Computed values

DFT (PBEsol) gives Na4TlI5 [Immm] (remark: without LO-TO splitting) a top optical phonon of 156 cm⁻¹.

CHGNet 0.3.0 (machine-learned potential) predicts that rhombohedral Cs3F3O3W [R3] (remark: without LO-TO splitting) has a top optical phonon of 906 cm⁻¹.

HISS gives cubic Ag3FO4Te [P-43m] (remark: without LO-TO splitting) a top optical phonon of 839 cm⁻¹.

SOGGA predicts that monoclinic HgSe2TeZn2 [Cm] (+2.25% shear strain between [100] and [010]) (remark: without LO-TO splitting) has a top optical phonon of 212 cm⁻¹.

SevenNet-l3i5 (machine-learned potential) predicts that tetragonal Al2SiZr [I4/mmm] (remark: without LO-TO splitting) has a top optical phonon of 360 cm⁻¹.

CHGNet 0.3.0 (machine-learned potential) gives Cs2K2Cd4AsP3 [Cm] (remark: without LO-TO splitting) a top optical phonon of 225 cm⁻¹.

rVV10 gives 2H-stannic sulfide [P-3m1] (remark: without LO-TO splitting) a top optical phonon of 313 cm⁻¹. When it is measured, the highest zone-centre phonon is 339 cm⁻¹ (single crystal, room-temperature far-infrared reflectivity).

PET-OMat-S (machine-learned potential) gives cubic AuPSr2 [Fm-3m] (remark: without LO-TO splitting) a top optical phonon of 138 cm⁻¹.